First-principles data

Compound & Symmetry & System & Theory & Cell volume per atom [Å^3/atom] & experiment \\
\hline
tetragonal SnSi$_{4}$Ge$_{5}$ & No. 119 & - & PBEsol & 22.8 & - \\
monoclinic Pd$_{2}$Pt$_{2}$GeSi$_{3}$ & No. 6 & under uniaxial strain of -3% in the [001] direction & r2SCAN & 15.2 & - \\
cubic Cu$_{3}$LiO$_{2}$ & No. 224 & - & MACE-MPA-0 (machine-learned potential) & 11.0 & - \\
Zn3P2O8 & C2/c & - & MACE-MPA-0 (machine-learned potential) & 13.8 & volume 12.80 Å³/atom (diffraction) \\
hcp Re & - & +3% biaxial strain parallel to (11-20) & LDA & 14.8 & unstrained Re (P63/mmc): volume 14.71 Å³/atom (diffraction) \\
monoclinic Nb$_{2}$AsP & No. 8 & under uniaxial strain of -1.5% in the [100] direction & PET-MAD-S 1.6 (machine-learned potential) & 16.6 & - \\
Y3TlZnP4 & P-43m & +1.6% uniaxial strain along [111] & SevenNet-0 (machine-learned potential) & 30.2 & - \\
monoclinic PdCo$_{8}$Fe$_{3}$ & No. 10 & -1% biaxial strain parallel to (010) & PET-OMat-S (machine-learned potential) & 11.4 & - \\